Simulation summary

Calculations on PbFeRu$_2$ (space group No. 225) with SevenNet-l3i5 (machine-learned potential) yield a K$_0$ of 151 GPa.
With PBEsol, we obtain for Sn$_2$CdMgP$_4$ (space group No. 82) (+3% equibiaxial strain in (001), other strain components zero) a mean nearest-neighbor separation of 2.569 Å, a minimum distance from Cd to its nearest neighbors of 2.617 Å and a longest center-to-vertex distance in the Cd coordination polyhedron of 2.617 Å.
With CHGNet 0.3.0 (machine-learned potential), we obtain for Hf4C3N (space group Pm-3m) (+2.4% biaxial strain in the (001) plane, other dimensions held) an energy difference ΔE with respect to the unstrained lattice of 25.42 meV per atom and an avg. in-plane stress (+ = tension) of 11.87 GPa.
Calculations on fcc titanium with GFN1-xTB (tight binding) yield a V/N of 18.4 Å3/atom. Experiment gives Ti (P63/mmc) a volume of 17.66 Å³/atom (diffraction).